{"compound": "monoclinic Cr3N8Nb2Ti3", "space_group": "Pm, No. 6", "method": "DFT (r2SCAN)", "remark": "doubtful: it includes the strain energy of another functional's geometry", "formation energy [eV per atom]": -1.28}
{"compound": "trigonal AlGa3N6Sc2", "space_group": "P3m1, No. 156", "system": "+1% [0001] uniaxial strain", "method": "DFT (PBEsol)", "mean lateral strain ε_lat [%]": -0.158}
{"compound": "VTiSi2", "space_group": "Pmmm", "system": "on the lattice of HfTiSi2", "method": "DFT (PBEsol)", "mean density of states in a window of roughly ±0.2 eV centred on EF [states/eV per atom]": 0.908, "mean carrier speed at the Fermi energy [10⁵ m/s]": 3.050}
{"compound": "FeSi-type cobalt monosilicide", "system": "+1.6% biaxial strain parallel to (111)", "method": "PET-OMat-S+D3(BJ) (machine-learned potential)", "atomic volume [Å^3/atom]": 10.7}
{"compound": "monoclinic O4SnZr", "space_group": "C2, No. 5", "system": "+1.5% biaxial strain parallel to (001)", "method": "DFT (r2SCAN)", "remark": "doubtful", "orientationally averaged effective hole mass (harmonic average) [m_e]": 3.503}
{"compound": "tungsten ditelluride", "system": "two-dimensional crystal, cell parameters taken from SnTe2", "method": "MS2", "calculated band gap [eV]": 0.00}
{"compound": "titanite (calcium titanium silicate)", "space_group": "C2/c, No. 15", "system": "+4.5% (100) biaxial strain, out-of-plane dimension fixed", "method": "DFT (PBEsol)", "mean NN distance [Å]": 1.821, "minimum first-shell distance around O [Å]": 1.665, "longest O bond length in the first coordination shell [Å]": 1.932}
{"compound": "Ta5Ge3", "space_group": "I4/mcm", "system": "+1% biaxial strain in the (001) plane, other dimensions held", "method": "DFT (PBE)", "mean density of states in a window of roughly ±0.4 eV centred on EF [states/eV per atom]": 0.397, "strain energy per atom [meV per atom]": 4.722, "mean biaxial stress (tension positive) [GPa]": 4.525}
{"compound": "rhombohedral magnesium gallate", "space_group": "R3m, No. 160", "method": "DFT (PBE)", "atomic volume [Å^3/atom]": 10.8}
{"compound": "hexagonal AlB2N3", "space_group": "P63/mmc, No. 194", "system": "at 3 GPa", "method": "PBE+D3(BJ)", "remark": "without LO-TO splitting", "highest-frequency Γ mode without LO–TO splitting [cm-1]": 1437}
{"compound": "rhombohedral MoO6V3", "space_group": "R3, No. 146", "method": "DFT (LDA)", "maximum site-projected spin moment [μ_B]": 1.183}
{"compound": "monoclinic ordered In0.5Ga0.5P", "space_group": "Cm, No. 8", "system": "+1.5% strain along [100], no Poisson relaxation", "method": "PET-OMat-S (machine-learned potential)", "strain energy per atom [meV per atom]": 2.039, "tension-positive uniaxial stress [GPa]": 1.805}
{"compound": "tetragonal ordered Sn0.5Si0.5O2", "space_group": "I-4m2, No. 119", "method": "DFT (PBEsol)", "orientationally averaged effective hole mass (harmonic average) [m_e]": 2.753}
{"compound": "monoclinic GaN3Sc2", "space_group": "C2/m, No. 12", "system": "-3% [100] uniaxial strain", "method": "GLLB-SC", "orientationally averaged effective hole mass (harmonic average) [m_e]": 0.632}
{"compound": "cubic gadolinium oxide", "space_group": "Ia-3, No. 206", "expt.": "a = 10.811 Å (293 K, diffraction), density 7.407 g/cm³ (291 K, pycnometry)", "method": "DFT (PBEsol)", "unit cell dimension a [Å]": 10.72, "calculated density [g/cm3]": 7.816, "mean NN distance [Å]": 2.280, "closest interatomic contact involving gadolinium [Å]": 2.277}
{"compound": "tetragonal CrF6K2Mg", "space_group": "I4/mmm, No. 139", "system": "at 10 GPa", "method": "PBE0", "calculated band gap [eV]": 4.87}